Computed values

Ca2Ag2ZrSe4S [Cm, monoclinic] by SevenNet-0 (machine-learned potential) -> wavenumber of the lowest-lying optical phonon at the Brillouin zone centre (negative if imaginary) 22.80 1/cm
Pb3Hg3S2Se4 [P-3m1, trigonal], cell parameters taken from Pb3Sn3S2Se4 by HSE06 -> theoretical E_gap 0.0 eV
yttrium cobalt gold oxide (Y2CoAuO6) [R-3, rhombohedral] by PBEsol -> cell volume per atom 12 Å3/atom
CSe2 [Pa-3, cubic] by r2SCAN+rVV10 -> structural energy difference relative to the R-3c form 906.8 meV/atom
NbGaF3 [Pm-3m] by RPA@r2SCAN -> formation energy -1.7 eV atom⁻¹
Cd3Hg2Se3TeS [Cm, monoclinic] by HSE06 -> mean Hg-site bond distance (CN = 4) 2.668 Å
BaNbS3 [Pm-3m], +1% biaxial strain in the (001) plane by r2SCAN -> density of states within about 0.2 eV of the Fermi energy 0.285 states/eV per atom, strain energy Es 2.235 meV/atom, average of the two in-plane principal stresses (tension taken as positive) 1.601 GPa
Be4Zn2Se5Te [P3m1, trigonal], +0.5% biaxial strain parallel to (0001) by PBEsol -> strain energy Es 0.414 meV/atom, average of the two in-plane principal stresses (tension taken as positive) 0.743 GPa
silver gallium selenide (AgGaSe2) [P42/m, tetragonal] by PBEsol -> cell volume per atom 30 Å3/atom; vs lab value: AgGaSe2 (I-42d): volume = 24.26 Å³/atom (diffraction)
hcp Al [P63/mmc, hexagonal], -1.6% uniaxial deformation along [0001] by r2SCAN -> c lattice constant 4.557 Å, ρ 2.843 g/cc; vs lab value: unstrained Al (Fm-3m): density = 2.6989 g/cm³ (293 K, 99.996% purity)
Mg4Te3S [Amm2, orthorhombic] by MACE-MPA-0 (machine-learned potential) -> cell volume per atom 33 Å3/atom
KIBr6 [P-1, triclinic] by PBEsol -> cell volume per atom 36 Å3/atom
sodium indium gallium telluride (Na2InGaTe4) [I-42m, tetragonal] by LDA -> theoretical E_gap 0.3 eV
gold nickel phosphide (Au5NiP) [P4/mmm, tetragonal] by PBEsol -> formation energy 0.2 eV atom⁻¹
copper germanide (CuGe2) [C2/m, monoclinic] by PBEsol -> cell volume per atom 16 Å3/atom
InBiSb2S3Te3 [Pm] by PET-MAD-S 1.6+D3(BJ) (machine-learned potential) -> formation energy -0.3 eV atom⁻¹
Mo5Mn3 intermetallic [P4/mmm, tetragonal] by PBEsol -> density of states within about 0.2 eV of the Fermi energy 1.286 states/eV per atom, spin polarization near the Fermi level 45.97 %, maximum site-projected spin moment 1.159 Bohr magnetons
CsKIn2O2 [Cm] by r2SCAN -> cell volume per atom 26 Å3/atom
NiCuIn2Bi4 [P3m1] by r2SCAN -> ρ 9.600 g/cc, average nearest-neighbor distance ⟨dNN⟩ 2.842 Å, lattice constant a 4.391 Å, c lattice constant 12.30 Å, mean Ni-site bond distance (CN = 8) 2.774 Å
Li4Hf2Se5S [Pm, monoclinic] by PBEsol -> cell volume per atom 20 Å3/atom
Fr3Cs2AgSbP [R3m, rhombohedral] by PET-MAD-S 1.6 (machine-learned potential) -> C44 0.42 GPa, ν_VRH 0.430
CoAu2Pd [P4/mmm] by EAM (force field) -> K0 182 GPa
Cu4SnPbS4Se2 [Cm, monoclinic] by PBEsol -> density of states within about 0.4 eV of the Fermi energy 0.382 states/eV per atom
SiGe [P-6m2, hexagonal], biaxially strained by +1.5% in the (10-10) plane, cell otherwise fixed by evGW0@r2SCAN -> theoretical smallest direct gap 1.343 eV
AlGaN2 [P3m1], +2.4% uniaxial strain along [11-20], other dimensions held by PBEsol -> orientationally averaged effective hole mass (harmonic average) 0.592 m_e, strain energy Es 7.066 meV/atom, σ (uniaxial, tension positive) 8.653 GPa
tantalum manganese sulfide (TaMn2S6) [C2/m, monoclinic], ferromagnetic by HSE06+D3(BJ) -> maximum site-projected spin moment 3.550 Bohr magnetons
NbPtAl [P-62m] by r2SCAN -> ρ 10.80 g/cc, average nearest-neighbor distance ⟨dNN⟩ 2.672 Å, lattice constant a 7.417 Å, c lattice constant 3.049 Å, mean Al-site bond distance (CN = 12) 2.861 Å
Sc3RuGa2Zn3 intermetallic [P-62m, hexagonal] by SOGGA -> formation energy -0.4 eV atom⁻¹
Ir2NiCuAl2 intermetallic [P4mm, tetragonal], -3.6% uniaxial deformation along [110] by MACE-MPA-0 (machine-learned potential) -> cell volume per atom 13 Å3/atom
Sr2IrPt3In4 [P-4m2], on the lattice of Sr2IrPt3Al4 by PBEsol -> theoretical E_gap 0.0 eV
LiAlSiS4 [I-4] by PET-OMAD-S (machine-learned potential) -> Hill-averaged shear modulus GH 15.39 GPa, polycrystalline Young's modulus (Hill) 39.66 GPa, C11 51.29 GPa, C12 12.05 GPa, C13 28.44 GPa, C33 43.06 GPa
VWS3Se [P3m1, trigonal] by r2SCAN+D3(BJ)-ATM -> density of states within about 0.4 eV of the Fermi energy 0.188 states/eV per atom, spin polarization near the Fermi level -42.45 %, maximum site-projected spin moment 0.972 Bohr magnetons